Ta2WMo2S10 [Cm] was studied in rVV10, where its volume equals 19.0 Å³/atom.
Ni3Co3FeMn [C2/m, #12] was studied in MACE-MPA-0 (machine-learned potential), where its volume equals 11.3 Å³/atom.
ZnO [I4cm, #108] was studied in rigid-ion Morse (force field), where its volume equals 13.1 Å³/atom. In experiments on ZnO (P63mc), the volume is 11.90 Å³/atom (293 K, diffraction).
In3Cu2Ir [C2/m, #12] was studied in HSE, where its volume equals 16.8 Å³/atom.
Within HSE, Mo2W2Nb3 [Fmmm, #69] is found to have a volume of 16.4 Å³/atom.
FeB [Pnma, #62] was studied in CHGNet 0.3.0 (machine-learned potential), where its volume equals 8.0 Å³/atom. In the lab, it shows a volume of 8.23 Å³/atom (300 K, diffraction).
Within HSE, HAlTeO5 [C2/c, #15] is found to have a volume of 11.7 Å³/atom.
GaZr6Sb2 [P-62m, #189] was studied in BEEF-vdW, where its volume equals 22.2 Å³/atom.
Within GGA-PBEsol, LaRuSbO6 [P312] is found to have a volume of 13.7 Å³/atom.
Zn5SSe4 [I-4, #82] was studied in DFT-LDA, where its volume equals 21.6 Å³/atom.
Within PET-MAD-S 1.6+D3(BJ) (machine-learned potential), BiSeBr [P63mc, #186] is found to have a volume of 31.4 Å³/atom.
Y3Ni2Si2 [Immm] was studied in GGA-PBEsol, where its volume equals 19.5 Å³/atom.